## monoclinic Al2GaIn5N8 [No. 8]
r2SCAN+rVV10 results
V/N: 13.5 Å3/atom

## monoclinic AsGa5N2Sb2 [No. 8]
LDA results
remark: doubtful: it includes the strain energy of another functional's geometry
ΔHf: -0.15 eV per atom

## MgZn4Se2Te3 [I-4m2], +2.4% uniaxial strain along [001]
HSE06 results
mean strain normal to the load axis: -0.836 %

## tetragonal AgCuIn2S4 [No. 82]
HSE06 results
lowest zone-centre optic mode frequency (negative when imaginary): 51.36 cm-1

## orthorhombic AgPtVW [No. 47]
HSE12s results
average DOS within approximately ±0.2 eV of the Fermi level: 0.708 states/eV per atom
average Fermi velocity: 4.180 10⁵ m/s

## tetragonal Ge3Si11 [No. 119]
SOGGA results
remark: doubtful
electron effective mass: 0.26 m0

## orthorhombic CdLi2Rb2Se4Zn [No. 21]
PBEsol results
remark: without LO-TO splitting
highest-frequency Γ mode without LO–TO splitting: 369 cm-1

## tetragonal AgCuHfTi [No. 99]
PBEsol results
resistivity ρ at 300 K: 16.4 μΩ·cm

## tetragonal Ag2Au [No. 139]
SCAN results
average DOS within approximately ±0.2 eV of the Fermi level: 0.276 states/eV per atom
average Fermi velocity: 11.92 10⁵ m/s

## Hg5Se3Te2 [R3m]
mBEEF results
ΔHf: -0.22 eV per atom

## orthorhombic BaO3Ti [No. 38], +4.5% shear strain between [010] and [001]
PBEsol results
E(ε) − E(0): 2.036 meV per atom
shear stress τ: 1.345 GPa

## tetragonal Co4Hf6MoW [No. 139]
PET-OMat-S (machine-learned potential) results
remark: without LO-TO splitting
highest-frequency Γ mode without LO–TO splitting: 202 cm-1

## tetragonal AsO5Ta [No. 129]
PET-OMAD-S (machine-learned potential) results
V/N: 12.9 Å3/atom

## SrSnO3 [Cmcm], -0.8% uniaxial strain along [100]
r²SCAN results
V/N: 13.2 Å3/atom
experimental value: unstrained SrSnO3 (Pnma): volume = 13.13 Å³/atom (diffraction)

## monoclinic CFSr [No. 12]
r²SCAN results
remark: without LO-TO splitting
highest-frequency Γ mode without LO–TO splitting: 1931 cm-1

## ZrTiNi4Si4 [Cmmm]
r²SCAN results
ΔHf: -0.74 eV per atom